Simulation summary

DFT-PBEsol gives 4H-germanium in P6_3/mmc (remark: without LO-TO splitting) a top optical phonon of 283 cm-1. As measured, Ge (diamond, Fd-3m) has a highest zone-centre phonon of 300.7 cm⁻¹ (single crystal, 298 K, Raman scattering). DFT-PBEsol predicts that sulvanite Cu3NbS4 in P-43m (remark: without LO-TO splitting) has a top optical phonon of 433 cm-1. In experiments on it, the highest zone-centre phonon is 440 cm⁻¹ (infrared reflectivity). DFT-PBEsol predicts that Ni3Pd in P6_3/mmc (remark: without LO-TO splitting) has a top optical phonon of 279 cm-1. DFT-PBEsol predicts that hexagonal La2O2S in P-3m1 (+1.5% biaxial strain in the (0001) plane) (remark: without LO-TO splitting) has a top optical phonon of 412 cm-1. PET-OMAD-S (machine-learned potential) predicts that LuYO3 in P3m1 (constrained to the LaYO3 lattice) (remark: without LO-TO splitting) has a top optical phonon of 473 cm-1. PET-OMAD-S (machine-learned potential) predicts that CsCl-type CsBr in Pm-3m (remark: without LO-TO splitting) has a top optical phonon of 67 cm-1. Experimentally, it has a highest zone-centre phonon of 76.39 cm⁻¹ (measured phonon dispersion). PET-MAD-S 1.6 (machine-learned potential) gives ordered Mg0.5Zn0.5Se in R-3m (remark: without LO-TO splitting) a top optical phonon of 276 cm-1. DFT-PBEsol gives α-Ga2O3 in R-3c (at 3 GPa) (remark: without LO-TO splitting) a top optical phonon of 684 cm-1. Measurements on Ga2O3 (corundum, R-3c) find a highest zone-centre phonon of 686.7 cm⁻¹ (film, Raman scattering). DFT-PBEsol gives TaNbMoP3 in P-6 (remark: without LO-TO splitting) a top optical phonon of 396 cm-1. DFT-PBEsol gives ordered Ge0.25Si0.75 in P3m1 (remark: without LO-TO splitting) a top optical phonon of 490 cm-1. Experimentally, Ge0.25Si0.75 (diamond-type random alloy, Fd-3m) has a highest zone-centre phonon of 502 cm⁻¹ (film, 300 K, Raman scattering). DFT (LDA) predicts that WC-type HfS in P-6m2 (remark: without LO-TO splitting) has a top optical phonon of 330 cm-1. DFT-r2SCAN gives LiPb2Sn in Fm-3m (remark: without LO-TO splitting) a top optical phonon of 142 cm-1. PET-OMAD-S (machine-learned potential) predicts that B2 ruthenium monosilicide ([110] axis strained uniaxially by +0.75%) (remark: without LO-TO splitting) has a top optical phonon of 252 cm-1. DFT-r2SCAN gives Cu2RhAg in P3m1 (remark: without LO-TO splitting) a top optical phonon of 248 cm-1. PET-OMat-S (machine-learned potential) predicts that alpha-lithium aluminate in R-3m (under uniaxial strain of -4.5% in the [0001] direction, other dimensions fixed) (remark: without LO-TO splitting) has a top optical phonon of 719 cm-1. DFT-PBEsol gives rocksalt titanium carbide (under 12 GPa) (remark: without LO-TO splitting) a top optical phonon of 582 cm-1.